Computed values

Calculations on CsNaS$_{2}$Zn in C2/c, #15 with GGA-PBEsol (remark: without LO-TO splitting) yield a top zone-centre optical mode of 321 1/cm.

Calculations on Kr (krypton) in P6$_{3}$/mmc, #194 (at 2 GPa) with LDA (VWN) yield an electron band mass of 0.40 m_e. When Kr (solid, Fm-3m) at ambient pressure is measured, the electron mass is 0.5 m_e (from Wannier series of methyl iodide impurity, impurity absorption spectra).

With GGA-PBEsol, we obtain for Ni$_{2}$Si$_{3}$V in I$\bar{4}$2d, #122 a net magnetic moment μ of 0.13 μB per atom.

Calculations on IrTa$_{2}$ in I4/mmm, #139 with PET-OMat-S (machine-learned potential) yield a mean atomic volume of 17.0 Å³ per atom.

Calculations on RbLaSe2 in R-3m (on the lattice of RbLaS2) with PET-OMAD-S (machine-learned potential) yield a Voigt–Reuss–Hill shear modulus of 20.72 GPa, a VRH Young's modulus of 54.86 GPa, a second-order elastic constant C$_{11}$ of 80.46 GPa, a second-order elastic constant C$_{12}$ of 33.72 GPa, a second-order elastic constant C$_{13}$ of 38.48 GPa and a second-order elastic constant C$_{33}$ of 86.43 GPa.

With PET-OMAD-S (machine-learned potential), we obtain for W$_{2}$B (ditungsten boride) in I4/mcm, #140 a mean atomic volume of 12.2 Å³ per atom. In the lab, it shows a volume of 12.26 Å³/atom (diffraction).

With HSEsol, we obtain for Cr$_{4}$S$_{8}$Sn in F$\bar{4}$3m, #216 (spins tetrahedral) a calculated bandgap of 0.61 eV.

Calculations on CaGa$_{2}$Se$_{2}$Te$_{2}$ in Cccm, #66 with r²SCAN yield an orientationally averaged effective hole mass (harmonic average) of 0.544 m_e.

With PET-OMAD-S (machine-learned potential), we obtain for Sb$_{2}$SeY$_{3}$ in Immm, #71 a bulk modulus of 69 GPa.

With HSE06+D3(BJ), we obtain for C8H18As2O4 in C2/m a calculated bandgap of 5.56 eV.

With v2-sregTM, we obtain for BGaTa$_{4}$ in P4/mcc, #124 a DOS within ~0.4 eV of E$_{F}$ of 0.473 states/eV per atom.

Calculations on GaHfNbTi in P4mm, #99 (on the lattice of HfTiNbSn) with r²SCAN yield a mean nearest-neighbor separation of 2.914 Å and an average Ga-site bond length (14 nearest neighbors) of 3.145 Å.

Calculations on CoMnNi$_{14}$ in Amm2, #38 with HSE06 yield a DOS within ~0.4 eV of E$_{F}$ of 0.315 states/eV per atom, a spin polarisation near the Fermi level of -26.81 % and a maximum atom-resolved spin moment of 3.834 μ_B.

Calculations on HfIn$_{4}$Ir$_{5}$ in P4/mmm, #123 with PET-OMat-S (machine-learned potential) yield a bulk modulus of 176 GPa.

Calculations on Au$_{2}$Ti in I4/mmm, #139 with TM yield a mean atomic volume of 16.6 Å³ per atom. Experiment gives it a volume of 16.74 Å³/atom (diffraction).

With LAK, we obtain for CuMoTi$_{2}$ in Fm$\bar{3}$m, #225 (remark: doubtful: it includes the strain energy of another functional's geometry) a ΔH$_{f}$ of -0.07 eV atom⁻¹.

Calculations on CoAl in P213 with EAM (force field) yield a mean atomic volume of 14.0 Å³ per atom.

With AM05, we obtain for Ca$_{3}$IrO$_{6}$ in Fm$\bar{3}$m, #225 a net magnetic moment μ of 0.14 μB per atom.

With GGA-PBEsol, we obtain for PuSe$_{2}$ (plutonium diselenide) in P4/nmm, #129 (+0.5% biaxial strain in the (001) plane) a net magnetic moment μ of 1.65 μB per atom.

Calculations on Ba$_{2}$NbO$_{6}$Tl in R$\bar{3}$, #148 (+0.8% uniaxial strain along [0001]) with r²SCAN yield a mean atomic volume of 15.0 Å³ per atom.

With SCAN, we obtain for Mg$_{3}$SnY$_{4}$ in R$\bar{3}$m, #166 a DOS within ~0.2 eV of E$_{F}$ of 0.706 states/eV per atom.

With GGA-PBEsol, we obtain for Nb2MoCu in P4/mmm a bulk modulus of 202 GPa.

With HSE06, we obtain for CrGa$_{12}$ in Im$\bar{3}$, #204 a mean atomic volume of 16.4 Å³ per atom.

Calculations on O$_{6}$Pb$_{2}$TaTi in P4/mmm, #123 with GGA-PBEsol yield a DOS within ~0.2 eV of E$_{F}$ of 0.297 states/eV per atom.

Calculations on BiCl$_{4}$Cu$_{2}$S$_{2}$Sb in Amm2, #38 with r²SCAN (remark: doubtful: two programs disagree under PBEsol) yield a c-axis lattice parameter of 13.18 Å.

With r²SCAN, we obtain for Ca$_{2}$Rh$_{3}$Ti in R$\bar{3}$m, #166 (+1.2% biaxial strain in the (11-20) plane) a mean atomic volume of 18.5 Å³ per atom.

Calculations on B1 scandium nitride with GGA-PBEsol yield a DOS within ~0.2 eV of E$_{F}$ of 0.029 states/eV per atom.

With HSE06, we obtain for Mg2CdZn2Se5 in I-4m2 a calculated direct gap E$_{g}$,dir of 2.571 eV.

Calculations on BrCsF$_{2}$ in R$\bar{3}$m, #166 with vdW-DF-cx yield a second-order elastic constant C$_{11}$ of 19.65 GPa, a second-order elastic constant C$_{12}$ of 12.14 GPa, a second-order elastic constant C$_{13}$ of 11.76 GPa, a second-order elastic constant C$_{33}$ of 16.51 GPa and a second-order elastic constant C$_{44}$ of -0.38 GPa.

With r²SCAN, we obtain for AlCu$_{5}$Hg$_{2}$ in I4/mmm, #139 a ΔH$_{f}$ of 0.03 eV atom⁻¹.

Calculations on Ga$_{5}$Ni$_{2}$Pt$_{2}$Ru in P4mm, #99 with SevenNet-l3i5 (machine-learned potential) yield a mean atomic volume of 13.9 Å³ per atom.

Calculations on PbH3BrClF in Pnma (at 4 GPa) with HSE06+D3(BJ) yield a calculated direct gap E$_{g}$,dir of 3.554 eV and an orientationally averaged effective hole mass (harmonic average) of 0.882 m_e.